Compound, Space group, System, Theory, Ionization energy [eV], experiment
low quartz (O₂Si), -, "(0001) face, 9.1 Å film", DFT (PBEsol), 8.38, O2Si (amorphous): ionisation energy = 9.4 eV
CuInSSe(11-20), P3m1, 6.0 Å film, WC, 5.11, -
gallium selenide GaSe, C2/m, "two-dimensional (2D) nanosheet, 3 layers", r2SCAN+D3(BJ), 5.23, GaSe (P-6m2): ionisation energy = 5.4 eV (ultraviolet photoemission in ultrahigh vacuum)
Cu2SO4, Fddd, "sheet, 3 layers", r2SCAN+D4, 5.15, -
rutile GeO2, P42/mnm, "(110) surface, 9.5 Å film", DFT (PBE), 7.63, -
Cd2ZnS3, C2, "(100) surface, 12.0 Å film", DFT (PBE), 6.03, -
ordered Ga₀.₄Al₀.₆As₀.₈Sb₀.₂(11-20), R3m, 6.2 Å film, optB88-vdW, 5.24, -
PbCdSeTe, R3m, "(11-20) surface, 8.7 Å film", LAK, 5.34, -